DFT results

HSE06@PBE gives a freestanding sheet of In4Te2SeS [Cm] (2 monolayers) a calculated band gap of 1.28 eV.

GGA-PBE predicts that a freestanding sheet of HfNbS4 [P2/m] (2 monolayers) has a calculated band gap of 0.00 eV.

HSE06@PBE predicts that a (10-10)-oriented surface of gallium(III) nitride (8.4 Å slab) has a calculated band gap of 2.64 eV. Experimentally, bulk GaN (hexagonal, P63mc) has a band gap of 3.36 eV (300 K).

GGA-PBEsol gives a (11-20)-oriented surface of In3GaP4 [R3m] (10.2 Å slab) a calculated band gap of 0.99 eV. Measurements on In0.75Ga0.25P (P63mc) find a band gap of 1.6 eV (nanostructure, 10 K, photoluminescence assigned to band-to-band emission).

r²SCAN predicts that W3ZrGeSi4 [Cm] has a calculated band gap of 0.00 eV.

HSEsol predicts that a freestanding sheet of α-tin(II) selenide [Pnma] (3 monolayers) has a calculated band gap of 1.15 eV. In the lab, SnSe (alpha phase monolayer, staggered black-phosphorus type, Pnma) shows a band gap of 2.12 eV (monolayer, film, 4.2 K, scanning tunneling spectroscopy).

HSEsol gives a (10-10)-oriented surface of Zn3SSe2 [P6_3mc] (10.3 Å slab) a calculated band gap of 2.71 eV.

HSE06@PBE gives CdBiO2Br [P2_1/m] a calculated band gap of 3.49 eV. When CdBiO2Br (alloy, I4/mmm) is measured, the band gap is 2.76 eV (nanostructure, diffuse reflectance).

revTPSS predicts that WMoSe4 [Pmma] has a calculated band gap of 0.76 eV. Experiment gives Mo0.5W0.5Se2 (monolayer, P63/mmc) an optical gap of 1.57 eV (monolayer, 300 K, photoluminescence).

PBE0@PBE gives Bi3SbSn4O14 [R-3m] a calculated band gap of 3.97 eV.

optB86b-vdW gives LiGaSi [F-43m] a calculated band gap of 0.17 eV.

r2SCAN+rVV10 gives a freestanding sheet of 2H ε-gallium(II) selenide (2 monolayers) a calculated band gap of 1.92 eV. Experiment gives GaSe (monolayer, P-6m2) a band gap of 3.5 eV (monolayer, film, scanning tunnelling spectroscopy).

GGA-PBE gives a (1 0 0)-oriented surface of ThCr2Si2-type BaPd2As2 [I4/mmm] (4.5 Å slab) a calculated band gap of 0.00 eV. In experiments on bulk BaPd2As2 (I4/mmm), the band gap is 0 eV (a metal, no gap).

HSE predicts that SnZn2O3 [Cm] has a calculated band gap of 1.50 eV.

GGA-PBEsol predicts that CdZnGe2O6 [R3] has a calculated band gap of 1.91 eV.

PBE0@PBE gives a (0001)-oriented surface of β-silicon nitride (4.4 Å slab) a calculated band gap of 3.35 eV. Experiment gives bulk Si3N4 (amorphous) a band gap of 5.0 eV (approximate value).